Calculated properties

tetragonal Na2C2 in I4_1/amd; r²SCAN; theoretical minimum direct band gap 3.62 eV
orthorhombic Li4MgSe3 in Imm2; DD-r2SCANH with spin-orbit coupling; theoretical band gap 4.8 eV
orthorhombic CsRbTe2 in Pmc2_1; r2SCAN+rVV10; ΔHf -1.1 eV/atom
Zn4InP in F-43m; HSE; atomic volume 60 Å³/atom
hexagonal Zr2Al3C4 in P-6m2; r²SCAN; theoretical band gap 0.0 eV
Cs3SrF5 in Amm2; r²SCAN; theoretical band gap 6.0 eV
U2ReC2 in I4/mmm; r²SCAN; atomic volume 15 Å³/atom
cubic NaCo3Ru4O12 in Im-3; r²SCAN; atomic volume 10 Å³/atom
trigonal La2CeAs3 in P-3m1; HSE; calculated density 6.09 g/cc
monoclinic Cu4Sc5O10 in C2/m; GGA-PBE; calculated density 4.07 g/cc; signed distance to the hull of all other phases (positive above) 65 meV per atom; cohesion energy 5.89 eV/atom; DOS at EF 0.32 per eV per atom
CuScTe2 in P3m1; r2SCAN+rVV10; theoretical band gap 0.4 eV
TlCu4Se3 in P4/mmm; r²SCAN; net magnetic moment μ 0.0 Bohr magnetons per atom
tetragonal VBO4 in I4_1/amd; GGA-PBE; ΔHf -2.1 eV/atom
tetragonal Ce3V2N7 in I4/mmm; r²SCAN; ΔHf -1.4 eV/atom
orthorhombic WCrSi in Cmcm, nonmagnetic calculation; r²SCAN; atomic volume 13 Å³/atom
tetragonal Cu3VO4 in I-42m; DD-RSH-CAM with spin-orbit coupling; theoretical band gap 2.4 eV; vs measured: optical gap 1.17 eV (roughly, at an unstated temperature, by diffuse reflectance, on a powder)
cubic Cs2KMoF6 in Fm-3m, gap: HSE06, wavelength: 589, thickness: 500; r2SCAN with independent particles and HSE06's gap; high-frequency dielectric constant ε∞ in the independent-particle approximation 2.33
orthorhombic Ce3Ru7Si6 in Cmmm; r²SCAN; atomic volume 17 Å³/atom
monoclinic SrCo3O6 in C2; r2SCAN+U; net magnetic moment μ 0.0 Bohr magnetons per atom
trigonal PbAs2O6 in P-31m; HSEsol; theoretical band gap 4.0 eV
orthorhombic Sr2Fe2O5 in Cmmm; r2SCAN linear response, Monte Carlo; Néel point calculated by the linear-response method 779 K; vs measured: Sr2Fe2O5 (Ima2): Néel temperature 700 K
rhombohedral KCd4Sb3 in R-3m; r2SCAN+rVV10; ΔHf -0.2 eV/atom
monoclinic NaNbO3 in P2_1/c; GGA-PBE; net magnetic moment μ 0.0 Bohr magnetons per atom
LaEuO2I2 in P4mm; PBEsol with Hubbard-I f levels; theoretical Eg in the Hubbard-I limit (zero or 4f-level-limited) 2.2 eV
Ba2Cu2ThS5 in C2/m; r²SCAN; ΔHf -1.8 eV/atom
rhombohedral Cs2Co2O5 in R-3c; r²SCAN; atomic volume 22 Å³/atom
triclinic Bi2AlS2Cl5 in P-1; r2SCAN+D4; atomic volume 27 Å³/atom
hexagonal WO3 in P6; r²SCAN; calculated density 4.79 g/cc; signed distance to the hull of all other phases (positive above) 59 meV per atom; cohesion energy 6.38 eV/atom; vs measured: WO3 (P21/c): density 7.16 g/cm³ (crystalline, approximate), cohesive energy 2439.8 kJ/mol (atomisation enthalpy at 298 K)
triclinic CsAg2AuTe2 in P-1, start: r²SCAN; G0W0 from r2SCAN; minimum direct band gap Eg (G0W0 on r2SCAN) 1.74 eV; G₀W₀/r²SCAN gap difference Eg(direct) − Eg(fundamental) 0.12 eV
rhombohedral AgCrSe2 in R-3m; r2SCAN+rVV10; atomic volume 20 Å³/atom; vs measured: AgCrSe2 (R3m): volume 20.74 Å³/atom (300 K, diffraction)
monoclinic MnHg7O2 in C2/m; r²SCAN; calculated density 12.07 g/cc; cohesion energy 1.77 eV/atom; DOS at EF 0.28 per eV per atom
Sr2VO3Cl in P4/nmm; r2SCAN+rVV10; calculated density 4.75 g/cc; signed distance to the hull of all other phases (positive above) -11 meV per atom; cohesion energy 5.65 eV/atom; DOS at EF 0.35 per eV per atom